DFT results

At the DFT (PBE) level, MgCdS$_2$ (P3m1) (ε_[1$\bar{1}$00] = +1%, uniaxial) shows a V/N of 24.6 Å³ per atom.
At the rigid-ion Morse (force field) level, Ge$_3$SiO$_8$ (Cmmm) (biaxially strained by +2% in the (001) plane) shows a V/N of 9.4 Å³ per atom.
At the DFT (r2SCAN) level, ZrTiCo$_2$Si$_4$ (Pm) shows a V/N of 13.4 Å³ per atom.
At the SevenNet-l3i5+D3(BJ) (machine-learned potential) level, titanium orthosilicate (TiSiO$_4$) (P2) (ε_[010] = -0.8%, uniaxial) shows a V/N of 15.2 Å³ per atom.
According to DFT (PBEsol), cobalt(II) chromate (CoCrO$_4$) (Pnma) has a V/N of 10.3 Å³ per atom. Experiment gives CoCrO4 (Cmcm) a volume of 11.92 Å³/atom (diffraction).
According to DFT (LDA), TiWO5 (Amm2) has a V/N of 12.6 Å³ per atom.
According to PET-MAD-S 1.6 (machine-learned potential), Ag2InSn (P3m1) (+1.6% biaxial strain in the (0001) plane) has a V/N of 22.1 Å³ per atom.
At the DFT (LDA) level, fcc copper shows a V/N of 10.9 Å³ per atom. Experiment gives it a volume of 11.81 Å³/atom (diffraction).
According to DFT (PBEsol), β-tridymite silicon dioxide (P6$_3$/mmc) has a V/N of 17.4 Å³ per atom. In experiments on it, the volume is 15.23 Å³/atom (diffraction).
At the vdW-DF level, CdMgSSe (P3m1) shows a V/N of 27.5 Å³ per atom.
At the vdW-DF-cx level, CdSnO$_2$ (P4mm) (remark: doubtful: it relaxed to a cell whose proportions differ from the given one's by over 8%) shows a V/N of 16.4 Å³ per atom.
At the DFT (PBEsol) level, CdFe2O4 (I41/amd) (+1% biaxial strain in the (001) plane) shows a V/N of 11.7 Å³ per atom.